{"compound": "hexagonal VPtAl", "space_group": "P63/mmc", "system": "spins ferromagnetic", "method": "PBEsol+SOC", "remark": "doubtful", "total magnetic moment per atom [Bohr magnetons per atom]": 0.06}
{"compound": "cubic Ba2FeCoO6", "space_group": "Fm-3m", "method": "DFT (LDA)", "total magnetic moment per atom [Bohr magnetons per atom]": 0.62}
{"compound": "MnCo2Al", "space_group": "Fm-3m", "system": "+0.75% biaxial strain in the (001) plane", "experiment": "unstrained MnCo2Al (Fm-3m): saturation moment per atom 0.99 μB (polycrystal, 5 K, SQUID magnetometry)", "method": "DFT (r2SCAN)", "total magnetic moment per atom [Bohr magnetons per atom]": 1.14}
{"compound": "GdY2Zn6Al6", "space_group": "Fmmm", "method": "DFT (r2SCAN)", "total magnetic moment per atom [Bohr magnetons per atom]": 0.48}